Task: estimate the DFT (r2SCAN) result for YCu [Cmcm].
Answer: formation enthalpy -0.23 eV per atom
When YCu (Pm-3m) is measured, the formation enthalpy is -39 kJ/mol.

Task: estimate the DFT (r2SCAN) result for TiC30Sb3Te6 [P3].
Answer: formation enthalpy -0.07 eV per atom

Q: What does DFT (r2SCAN) give for Al₃C₂N [R-3m]?
A: The formation enthalpy is -0.57 eV per atom.

Q: What does r²SCAN+rVV10 give for AuAgCF₆ [P1]?
A: The formation enthalpy is -1.47 eV per atom.

Task: estimate the r²SCAN+rVV10 result for AlSc₂BiTe₅ [P6₃/mmc].
Answer: formation enthalpy -0.67 eV per atom

Task: estimate the DFT (r2SCAN) result for Cu₃Si [Pmma] (no spin).
Answer: formation enthalpy 0.01 eV per atom
As measured, Cu3Si (phase not stated) has a formation enthalpy of -13.6 kJ/mol.

Task: estimate the DFT (r2SCAN) result for Co₃Fe [P-6m2].
Answer: formation enthalpy 0.07 eV per atom

Task: estimate the DFT (r2SCAN) result for Nb₅B₃ [Cmcm].
Answer: formation enthalpy -0.63 eV per atom

Task: estimate the r²SCAN+rVV10 result for LaSbTe3 [P21/m].
Answer: formation enthalpy -0.99 eV per atom

Task: estimate the r²SCAN+rVV10 result for ZrMgTe₃ [C2/m].
Answer: formation enthalpy -1.00 eV per atom

Task: estimate the r²SCAN+U result for Ni₂WO₆ [Pc].
Answer: formation enthalpy -1.54 eV per atom

Task: estimate the r²SCAN+rVV10 result for AlCd₂AsS₂ [R3m].
Answer: formation enthalpy -0.53 eV per atom

Task: estimate the DFT (r2SCAN) result for SrMo2O7 [Cmc21].
Answer: formation enthalpy -2.35 eV per atom

Q: What does DFT (r2SCAN) give for Pd₅CoGe₃ [R3m]?
A: The formation enthalpy is -0.41 eV per atom.

Q: What does r²SCAN+rVV10 give for Sc4MnCo6Si [P-3m1]?
A: The formation enthalpy is -0.31 eV per atom.

Q: What does r²SCAN+U give for V₂MgCuO₆ [Pna2₁]?
A: The formation enthalpy is -2.28 eV per atom.

Task: estimate the DFT (r2SCAN) result for Nb4Si [P4bm] (no spin).
Answer: formation enthalpy -0.28 eV per atom

Task: estimate the r²SCAN+rVV10 result for LiTlS2 [P-3m1].
Answer: formation enthalpy -0.67 eV per atom

Q: What does DFT (r2SCAN) give for TaTiTbN₄ [Pnma]?
A: The formation enthalpy is -1.61 eV per atom.

Q: What does r²SCAN+rVV10 give for GaHF₄ [Cc]?
A: The formation enthalpy is -2.48 eV per atom.

Task: estimate the DFT (r2SCAN) result for Pd₃Ni₂H [I4/mmm].
Answer: formation enthalpy 0.04 eV per atom

Q: What does r²SCAN+rVV10 give for MgW2CoP4 [P21/m]?
A: The formation enthalpy is -0.46 eV per atom.

Task: estimate the DFT (r2SCAN) result for CuTa₂B₂ [Immm].
Answer: formation enthalpy -0.57 eV per atom

Q: What does r²SCAN+rVV10 give for MgSc₂GeP₄ [R-3m]?
A: The formation enthalpy is -0.84 eV per atom.

Q: What does DFT (r2SCAN) give for RhGa3 [Cmcm]?
A: The formation enthalpy is -0.45 eV per atom.
In experiments on RhGa3 (P42/mnm), the formation enthalpy is -179 kJ/mol (by direct synthesis calorimetry).

Q: What does r²SCAN+U give for Sr2FeCrO5 [P-6m2]?
A: The formation enthalpy is -2.48 eV per atom.

Q: What does r²SCAN+U give for LaVO3 [Pnma]?
A: The formation enthalpy is -3.27 eV per atom.

Task: estimate the DFT (r2SCAN) result for Pd₁₈Co₂La₃Si₆ [Immm].
Answer: formation enthalpy -0.72 eV per atom

Task: estimate the DFT (r2SCAN) result for Mn₃BaSe₄ [P-43m].
Answer: formation enthalpy -1.12 eV per atom

Task: estimate the DFT (r2SCAN) result for RuCu₃O₄ [C2/m].
Answer: formation enthalpy -0.80 eV per atom

Task: estimate the r²SCAN+rVV10 result for InPd₃As₃ [Pc].
Answer: formation enthalpy -0.37 eV per atom

Task: estimate the HSE06+D3 result for TiAlSe₃ [Cmc2₁].
Answer: formation enthalpy -1.14 eV per atom